At the SevenNet-0 (machine-learned potential) level, Cu3SeF2 (Immm, no. 71) (using the Ag3SeF2 cell parameters) (remark: doubtful: it relaxed to a cell whose proportions differ from the given one's by over 8%; without LO-TO splitting) shows a maximum zone-center phonon frequency (no LO-TO splitting) of 271 cm^-1.
According to GGA-PBEsol, CaZn7S5Se3 (P3m1, no. 156) (remark: without LO-TO splitting) has a maximum zone-center phonon frequency (no LO-TO splitting) of 337 cm^-1.
At the GGA-PBEsol level, YSH (P63/mmc, no. 194) (-2% (11-20) biaxial strain) (remark: without LO-TO splitting) shows a maximum zone-center phonon frequency (no LO-TO splitting) of 1276 cm^-1.
At the r²SCAN level, CaInSnH (P3m1, no. 156) (remark: without LO-TO splitting) shows a maximum zone-center phonon frequency (no LO-TO splitting) of 1216 cm^-1.
According to SevenNet-0 (machine-learned potential), Zr2CuH2 (I4/mmm) (on the lattice of Zr2PdH2) (remark: without LO-TO splitting) has a maximum zone-center phonon frequency (no LO-TO splitting) of 953 cm^-1.
According to PET-MAD-S 1.6 (machine-learned potential), BaSiF6 (R-3, no. 148) (remark: without LO-TO splitting) has a maximum zone-center phonon frequency (no LO-TO splitting) of 740 cm^-1.
According to r²SCAN, Tl2PdHgI6 (C2/m, no. 12) (remark: without LO-TO splitting) has a maximum zone-center phonon frequency (no LO-TO splitting) of 202 cm^-1.
According to GGA-PBEsol, VIr2Rh (P4/mmm) (remark: without LO-TO splitting) has a maximum zone-center phonon frequency (no LO-TO splitting) of 225 cm^-1.
At the GGA-PBEsol level, Zr3NiO (Cmcm, no. 63) (+1% (001) biaxial strain) (remark: without LO-TO splitting) shows a maximum zone-center phonon frequency (no LO-TO splitting) of 417 cm^-1.
According to GGA-PBEsol, MgIrP (P-6m2) (remark: without LO-TO splitting) has a maximum zone-center phonon frequency (no LO-TO splitting) of 415 cm^-1.
At the HSE level, Cs2HgGeSe4 (I-4, no. 82) (remark: without LO-TO splitting) shows a maximum zone-center phonon frequency (no LO-TO splitting) of 268 cm^-1.
At the r²SCAN level, Rb2Li2ThO4 (C2/m, no. 12) (remark: without LO-TO splitting) shows a maximum zone-center phonon frequency (no LO-TO splitting) of 569 cm^-1.
At the r²SCAN level, LaHS2 (P21/m, no. 11) ([100] axis strained uniaxially by -3%) (remark: without LO-TO splitting) shows a maximum zone-center phonon frequency (no LO-TO splitting) of 2676 cm^-1.
According to GGA-PBEsol, Heusler ScCu2In (Fm-3m) (remark: without LO-TO splitting) has a maximum zone-center phonon frequency (no LO-TO splitting) of 237 cm^-1.
At the HISS level, Pt2AsTe (P-6m2) (remark: without LO-TO splitting) shows a maximum zone-center phonon frequency (no LO-TO splitting) of 167 cm^-1.
According to r²SCAN, MgTe (F-43m, no. 216) (+0.8% (001) biaxial strain) (remark: without LO-TO splitting) has a maximum zone-center phonon frequency (no LO-TO splitting) of 238 cm^-1. When unstrained MgTe (phase not stated) is measured, the zone-centre TO phonon is 235 cm⁻¹ (300 K, Raman spectroscopy).
At the GGA-PBEsol level, KRbLaYTe4 (P2/m) (remark: without LO-TO splitting) shows a maximum zone-center phonon frequency (no LO-TO splitting) of 163 cm^-1.
At the r²SCAN level, SiO2 (P21/c, no. 14) (remark: without LO-TO splitting) shows a maximum zone-center phonon frequency (no LO-TO splitting) of 1216 cm^-1. In experiments on SiO2 (rutile (stishovite), P42/mnm), the highest zone-centre phonon is 967 cm⁻¹ (Raman scattering).
According to MACE-MPA-0 (machine-learned potential), NiAgAl4 (P4/mmm, no. 123) (remark: without LO-TO splitting) has a maximum zone-center phonon frequency (no LO-TO splitting) of 311 cm^-1.
According to HISS, Pb2CaMoO6 (C2/m, no. 12) (remark: without LO-TO splitting) has a maximum zone-center phonon frequency (no LO-TO splitting) of 832 cm^-1.
According to GGA-PBEsol, Li4HF3 (Pm-3m, no. 221) (+1.5% [110]/[001] shear strain) (remark: without LO-TO splitting) has a maximum zone-center phonon frequency (no LO-TO splitting) of 947 cm^-1.
According to GGA-PBEsol, PbSnSSe (C2/m, no. 12) (remark: without LO-TO splitting) has a maximum zone-center phonon frequency (no LO-TO splitting) of 200 cm^-1.
At the r²SCAN+D4 level, RbMgTlF4 (I4mm, no. 107) (+1.2% (001) biaxial strain) (remark: without LO-TO splitting) shows a maximum zone-center phonon frequency (no LO-TO splitting) of 459 cm^-1.
At the r²SCAN level, Bi2CrAlO6 (R3) (remark: without LO-TO splitting) shows a maximum zone-center phonon frequency (no LO-TO splitting) of 720 cm^-1.